Simulation summary

Formula  Space group  Case  Method  Result  experimental value
silicon  -  at 8 GPa  PBE  Hill shear modulus 64.52 GPa; Young's modulus E in the Hill approximation 164.5 GPa; second-order elastic constant C11 185.4 GPa; second-order elastic constant C12 89.55 GPa; second-order elastic constant C44 78.75 GPa  Si (Fd-3m) at ambient pressure: shear modulus 63.7 GPa (300 K, sqrt(C44(C11-C12)/2) from single-crystal constants), Young's modulus 165 GPa, C12 64 GPa (single crystal, 300 K), C44 79.6 GPa (single crystal, 298 K, adiabatic); Si (cubic, Fd-3m) at ambient pressure: C11 166 GPa (single crystal, 298 K)
cesium hexafluoroniobate  R-3, #148  -  PBEsol  Hill shear modulus 6.80 GPa; Young's modulus E in the Hill approximation 16.66 GPa; second-order elastic constant C11 23.13 GPa; second-order elastic constant C12 3.57 GPa; second-order elastic constant C13 2.91 GPa  -
B1 strontium telluride  -  +3.6% biaxial strain in the (111) plane  PBEsol  Hill shear modulus 20.05 GPa; Young's modulus E in the Hill approximation 49.29 GPa; E_strained − E_unstrained 15.50 meV per atom; half-trace of the in-plane stress tensor (compression negative) 1.863 GPa; Poisson's ratio (Hill) 0.229  -
SnSi5  I-4m2  -  PBEsol  Hill shear modulus 50.99 GPa; Young's modulus E in the Hill approximation 126.6 GPa; second-order elastic constant C11 158.1 GPa; second-order elastic constant C12 31.57 GPa; second-order elastic constant C13 55.73 GPa  -
beryllium telluride  F-43m, #216  -  PBEsol  Hill shear modulus 41.33 GPa; Young's modulus E in the Hill approximation 101.2 GPa; second-order elastic constant C11 101.6 GPa; second-order elastic constant C12 40.83 GPa; second-order elastic constant C44 50.80 GPa  BeTe (F-43m): C11 89 GPa (film, Raman frequencies of folded acoustic phonons)
LiRhGa2  Fm-3m  -  PET-OMAD-S (machine-learned potential)  Hill shear modulus 36.10 GPa; Young's modulus E in the Hill approximation 98.05 GPa; second-order elastic constant C11 126.7 GPa; second-order elastic constant C12 109.3 GPa; second-order elastic constant C44 83.25 GPa; Poisson's ratio (Hill) 0.358  -
LiF  Fm-3m  -  PBE  Hill shear modulus 46.74 GPa; Young's modulus E in the Hill approximation 113.9 GPa; second-order elastic constant C11 109.9 GPa; second-order elastic constant C12 46.13 GPa; second-order elastic constant C44 60.38 GPa  shear modulus 49.1 GPa (298 K, ultrasonic pulse superposition), Young's modulus 116 GPa (cubic, 293 K, polycrystal average from single-crystal data), C11 111.2 GPa (300 K), C12 42.4 GPa (NaCl structure, single crystal, adiabatic, extrapolated to 0 K), C44 62.8 GPa (cubic, single crystal, 298 K)
lithium nitrate  R-3c, #167  -  PBEsol  Hill shear modulus 28.66 GPa; Young's modulus E in the Hill approximation 70.61 GPa; second-order elastic constant C11 104.3 GPa; second-order elastic constant C12 29.96 GPa; second-order elastic constant C13 16.89 GPa; second-order elastic constant C33 69.85 GPa  -
sodium chloride  -  -  PBE  Hill shear modulus 14.29 GPa; Young's modulus E in the Hill approximation 35.70 GPa; second-order elastic constant C11 47.49 GPa; second-order elastic constant C12 11.84 GPa; second-order elastic constant C44 12.32 GPa  shear modulus 14.71 GPa (300 K, isotropic average from single-crystal constants), Young's modulus 40.1 GPa, C11 46.8 GPa (adiabatic), C12 12.4 GPa (cubic, single crystal), C44 12.6 GPa (single crystal, 298 K, adiabatic)
SrCdGe  P-6m2  -  PET-OMat-S (machine-learned potential)  Hill shear modulus 22.04 GPa; Young's modulus E in the Hill approximation 55.65 GPa; second-order elastic constant C11 91.45 GPa; second-order elastic constant C12 29.57 GPa; second-order elastic constant C13 23.28 GPa; second-order elastic constant C33 42.90 GPa  -
Ge2Si  I41/amd  -  PET-OMAD-S (machine-learned potential)  Hill shear modulus 43.02 GPa; Young's modulus E in the Hill approximation 107.5 GPa; second-order elastic constant C11 137.0 GPa; second-order elastic constant C12 27.22 GPa; second-order elastic constant C13 50.76 GPa; second-order elastic constant C33 112.1 GPa  -
sodium telluride  Fm-3m, #225  at 4 GPa  PBEsol  Hill shear modulus 11.75 GPa; Young's modulus E in the Hill approximation 31.80 GPa; second-order elastic constant C11 49.62 GPa; second-order elastic constant C12 29.58 GPa; second-order elastic constant C44 13.06 GPa  -
AlYScN3  P3m1, #156  -  PBEsol  Hill shear modulus 122.8 GPa; Young's modulus E in the Hill approximation 306.6 GPa; second-order elastic constant C11 371.9 GPa; second-order elastic constant C12 131.2 GPa; second-order elastic constant C13 97.87 GPa  -
SnCuAg  F-43m, #216  -  PET-OMat-S (machine-learned potential)  Hill shear modulus 19.96 GPa; Young's modulus E in the Hill approximation 55.18 GPa; second-order elastic constant C11 102.3 GPa; second-order elastic constant C12 65.66 GPa; second-order elastic constant C44 21.13 GPa; Poisson's ratio (Hill) 0.382  -
iron pyrite (FeS2)  -  -  PET-OMAD-S (machine-learned potential)  Hill shear modulus 128.6 GPa; Young's modulus E in the Hill approximation 307.6 GPa; second-order elastic constant C11 403.8 GPa; second-order elastic constant C12 50.73 GPa; second-order elastic constant C44 103.9 GPa; Poisson's ratio (Hill) 0.196  shear modulus 125.7 GPa (pyrite, 298 K, isotropic average), Young's modulus 286.8 GPa (pyrite, 298 K, average value), C11 381.8 GPa (pyrite, single crystal, 298 K), C12 32 GPa (single crystal, x-ray thermal diffuse scattering), C44 105.4 GPa (pyrite, single crystal, 298 K), Poisson's ratio 0.16 (295 K, Voigt-Reuss-Hill average of measured elastic constants)
padmaite (BiPdSe)  -  -  PET-OMAD-S (machine-learned potential)  Hill shear modulus 30.38 GPa; Young's modulus E in the Hill approximation 81.86 GPa; second-order elastic constant C11 136.2 GPa; second-order elastic constant C12 65.70 GPa; second-order elastic constant C44 27.52 GPa; Poisson's ratio (Hill) 0.347  -